{"formula": "Hg₃S₂Se", "sg": "I4̄m2", "case": "lattice fixed to that of Cd₃S₂Se", "xc": "HSE06+D3(BJ)", "theoretical smallest direct gap [eV]": 0.249}
{"formula": "rutile SnO2", "sg": "P42/mnm", "xc": "DFT-PBEsol", "bulk modulus [GPa]": 191, "expt.": "bulk modulus 203 GPa (polycrystal, ultrasonic)"}
{"formula": "VAsH", "sg": "Immm", "case": "lattice fixed to that of VAsF", "xc": "DFT-PBEsol", "theoretical band gap [eV]": 0.00}
{"formula": "CdZn₅S₃Te₃", "sg": "P3m1", "xc": "PET-OMAD-S (machine-learned potential)", "energy of formation [eV/atom]": -0.51}
{"formula": "WMoS2Se2", "sg": "R3m", "case": "at 1 GPa", "xc": "CHGNet 0.3.0+D3(BJ) (machine-learned potential)", "volume [Å³/atom]": 18.3}
{"formula": "Mo2S3Se", "sg": "P3m1", "xc": "PBE+D3(BJ)", "volume [Å³/atom]": 17.8}
{"formula": "TiFePd", "sg": "Imma", "xc": "DFT-PBE", "remark": "doubtful", "volume [Å³/atom]": 14.9}
{"formula": "orthorhombic lanthanum scandate", "sg": "Pnma", "xc": "HSEsol", "theoretical band gap [eV]": 5.84, "expt.": "band gap 6.0 eV (onset of optical conductivity)"}
{"formula": "Pb₂InNbO₆ (lead indium niobate)", "sg": "Amm2", "xc": "DFT (LDA)", "hole mass (harmonic mean over directions) [m_e]": 0.749}
{"formula": "In₃Ga", "sg": "Cmmm", "case": "-4.5% (100) biaxial strain", "xc": "DFT-r2SCAN", "remark": "doubtful", "energy relative to the unstrained cell [meV/atom]": 14.85}
{"formula": "IrRh", "sg": "Pmm2", "xc": "TPSS", "remark": "doubtful: it includes the strain energy of another functional's geometry", "energy relative to the Pmmm order [meV/atom]": -9.128}
{"formula": "InS (indium monosulfide)", "case": "two-dimensional crystal, biaxial in-plane strain ε = +2.4%", "xc": "optB88-vdW", "mean in-plane stress, positive in tension [N/m]": 1.627}